| formula | symmetry | system | functional | remark | result | observed |
|---|---|---|---|---|---|---|
| magnesium manganese telluride MgMnTe₂ | #156 | - | DFT (PBEsol) | not the ground state | D_calc 4.361 g cm⁻³; avg. NN distance rNN 2.717 angstrom; unit-cell parameter a 4.497 angstrom; lattice constant c 7.269 angstrom; ⟨dNN⟩ (Mn site, 4-fold coordination) 2.712 angstrom | - |
| GdBGeO₅ | #144 | - | PBE+U | - | net magnetization 0.88 μ_B/atom | - |
| CdCl2-type NiCl₂ | #166 | - | vdW-DF-C09 | - | directionally averaged hole effective mass (harmonic mean) 1.202 m_0; max. atomic spin moment ms 1.421 μ_B | ordered moment 2.11 μB (for Ni) |
| ordered Ta₀.₅Nb₀.₅P | #8 | +1.6% (010) biaxial strain | DFT (PBEsol) | - | longest Ta bond length in the first coordination shell 2.544 angstrom; strain along the (010) plane normal -1.318 % | - |
| cesium thallium chloride CsTlCl₂ | #164 | - | PET-MAD-S 1.6 (machine-learned potential) | - | elastic constant C44 10.76 GPa; Poisson's ratio (Voigt–Reuss–Hill average) 0.331; longitudinal sound velocity vl (polycrystalline) 2.405 km s⁻¹; transverse elastic wave velocity in the polycrystal 1.208 km s⁻¹; Debye temperature from elastic wave velocities 120.4 K | - |
| HfNiGe | F-43m | -1% biaxial strain in the (001) plane | DFT (PBEsol) | - | theoretical minimum direct energy gap 1.145 eV | - |
| ordered CdSe₀.₅Te₀.₅ | #156 | -1% (112̄0) biaxial strain | PBE+SOC | doubtful: the gap is so narrow that the bands may be crossed or inverted | theoretical band-gap energy 0.05 eV | - |
| B₄N₂AsP | #1 | uniaxial strain ∥ [001]: -1% | DFT (PBEsol) | - | unit-cell parameter a 3.284 angstrom; cell parameter along the b axis 5.074 angstrom; lattice constant c 5.452 angstrom; D_calc 3.641 g cm⁻³; avg. NN distance rNN 1.619 angstrom; shortest P–neighbor distance in the first coordination shell 1.890 angstrom | - |
| cubic TiBaO₃ | - | uniaxial strain ∥ [110]: -3.6% | DFT-LDA | - | CBM effective mass 0.53 m_0 | unstrained TiBaO3 (phase not stated): electron mass 10 m_e (smallest effective mass, slightly oxygen-deficient) |
| ordered TiTa₀.₅Nb₀.₅Si₄ | #8 | uniaxial strain ∥ [001]: +0.5% | optB88-vdW | - | theoretical band-gap energy 0.00 eV | - |
| Zn₅MgS₄Te₂ | #156 | +3% (0001) biaxial strain | DFT (PBEsol) | - | V/N 23.5 Å3/atom | - |
| BiCdS₂Br | #12 | - | DFT (PBE) | - | V/N 26.0 Å3/atom | volume 24.94 Å³/atom (293 K, diffraction) |
| K2PbGeO4 | C2 | - | r2SCAN meta-GGA | - | theoretical band-gap energy 3.28 eV | - |
| cesium bismuth niobium oxide CsBiNb₂O₇ | #123 | - | MACE-MPA-0 (machine-learned potential) | without LO-TO splitting | ω_max(Γ) 874 cm-1 | - |
| zirconium molybdenum nitride ZrMoN₂ | #166 | shear strain of +1.8% between the [112̄0] and [0001] directions | DFT (PBE) | - | DOS within ~0.2 eV of EF 0.546 states/eV per atom; average Fermi velocity 4.739 10⁵ m/s; strain-induced change in total energy 2.140 meV atom⁻¹; shear stress 3.428 GPa | - |
| SbInSe₂Te | - | two-dimensional (2D) nanosheet, in-plane εxx = εyy = +0.5% | PBE+D3 | doubtful | VBM depth below vacuum 5.22 eV | - |
| Al₃P₂As | #44 | +2.4% (001) biaxial strain | GFN1-xTB (tight binding) | - | V/N 21.9 Å3/atom | - |
| Pt2Ge | P63/mmc | - | DFT (PBE) | - | V/N 16.0 Å3/atom | - |
| lithium silver gallium silicide LiAgGa₂Si₂ | #164 | - | DFT (PBE) | - | V/N 17.9 Å3/atom | - |
| yttrium scandium gallium nitride YScGa₄N₆ | #8 | +1.2% (001) biaxial strain | GLLB-SC | - | CBM effective mass 0.38 m_0 | - |
| Cu₃CTe | #47 | - | DFT-LDA | - | DOS within ~0.2 eV of EF 0.595 states/eV per atom | - |
| lithium niobium osmium oxide Li₂NbOsO₆ | #148 | - | DFT (PBEsol) | doubtful | max. atomic spin moment ms 1.198 μ_B | - |
| 3R delafossite CuYO₂ | - | uniaxial strain ∥ [0001]: -0.5% | DFT (PBE) | - | lowest ω_opt(Γ) (< 0 if imaginary) 120.7 cm-1 | - |
| MgZn5Se3Te3 | P3m1 | - | PBE+U | - | theoretical band-gap energy 0.82 eV | - |